Compound  Space group  System  Method  Result  lab value
SnSi4Ge5  Cm  neutral Sn-on-Si antisite (site 4 of 4), 30-atom cell  DFT-PBE  mean outward shift of the defect site's first shell of neighbours 0.173 Å; largest shift of a host atom 0.190 Å  -
tetragonal ordered Na₀.₅Li₀.₅Ba₀.₇₅Sr₀.₂₅H₃  P4̄m2  -  DFT-PBE  volume 13.7 Å³/atom  -
tetragonal Cd₄O₄SbY  P4/mmm  -  DFT-HSE06  computed band gap 0.56 eV  -
rhombohedral CsIO₃  R3m  neutral missing O atom, 35 atoms/cell  DFT-PBE  computed widest gap near the Fermi level 1.623 eV; computed gap between filled and empty levels 1.623 eV  undoped CsIO3 (R3m): band gap 4.2 eV (powder)
PPbSY  -  (110) slab, thickness t ≈ 12 Å (ordered-cell indices), In substitution at the outermost Y sites  DFT-PBE  work function 4.50 eV  -
trigonal ordered In₀.₇₅Ga₀.₂₅P  P3m1  neutral missing P atom (site 3 of 8), 48-atom supercell, referenced to the pure elements  DFT-r2SCAN  defect formation energy 3.56 eV  -
HfZr2Ti2N5  Cm  C substituting for N (next to 1 Hf, 1 Ti and 4 Zr), 1 in 15  DFT-PBE  density of states within about 0.4 eV of the Fermi level 0.369 states/eV per atom  -
cubic Cr₃Si  Pm3̄n  -  PW91  density of states within about 0.4 eV of the Fermi level 0.717 states/eV per atom  -
W2B  I4/mcm  neutral W vacancy, 24-atom cell  DFT-PBEsol  mean outward shift of the defect site's first shell of neighbours -0.043 Å; largest shift of a host atom 0.110 Å  -
Na2MgC2O6  R-3  Pb substituting for Na, 1 in 8  r2SCAN+D3(BJ)  net spin moment of the cell 1 μB; largest spin moment on one atom 0.202 μB  -
trigonal AsIn₆P₂Sb₃  P31m  (101̄0) facet, 6.7 Å slab  WC  ionization energy 4.97 eV  -
monoclinic ordered Sn₀.₂₅Ge₀.₅Si₁.₂₅C  Pm  -  rSCAN  computed band gap 0.00 eV  -